Computed values

compound & symmetry & theory & remark & formation energy [eV per atom] & expt. \\
\hline
In$_6$MgSc & P4/mmm, no. 123 & DFT-LDA & doubtful: it includes the strain energy of another functional's geometry & -0.2 & - \\
FeIr$_6$Ti & P$\bar{6}$m2, no. 187 & DFT (r2SCAN) & not the ground state & -0.4 & - \\
Ga$_2$IrNi$_2$PtTi$_2$ & P$\bar{4}$m2, no. 115 & PET-OMat-S (machine-learned potential) & - & -0.6 & - \\
Mn$_4$NiTa$_5$ & P4/mmm, no. 123 & PET-OMat-S (machine-learned potential) & - & -0.2 & - \\
IrRh7 & Fm-3m & DFT (r2SCAN) & - & 0.0 & - \\
GaInMgO$_4$ & R3m, no. 160 & PBEsol+D3 & - & -2.2 & - \\
anatase-type O$_2$Sn & - & DFT (r2SCAN) & - & -1.8 & O2Sn (tetragonal, P42/mnm): formation enthalpy -581 kJ/mol (293 K) \\
Mn$_6$O & P$\bar{3}$1m, no. 162 & DFT (PBEsol) & - & -0.2 & - \\
C$_7$Ge$_2$Si$_3$ & Amm2, no. 38 & rev-vdW-DF2 & - & 0.9 & - \\
CaMgAg2Al2 & P-3m1 & hybrid DFT (HSE06) & doubtful: it includes the strain energy of another functional's geometry & -0.2 & - \\
URh2Si2 & I4/mmm & DFT (r2SCAN) & - & -1.0 & - \\
Al$_4$Co$_8$HfNb$_3$ & Pm$\bar{3}$m, no. 221 & DFT (PBEsol) & - & -0.5 & - \\
CNa & I4$_1$/acd, no. 142 & DFT-LDA & - & 0.4 & formation enthalpy 17.16 kJ/mol for Na2C2 (powder, 298.15 K, National Bureau of Standards selected value from thermochemical measurements) \\
BaBiLaO$_6$Sr & Cm, no. 8 & SevenNet-0 (machine-learned potential) & - & -2.4 & - \\
Al$_3$Cu$_5$Ir$_4$ & P3m1, no. 156 & hybrid DFT (HSE06) & - & -0.3 & - \\
BiKN$_2$ & Fd$\bar{3}$m, no. 227 & PET-OMAD-S (machine-learned potential) & - & 1.0 & - \\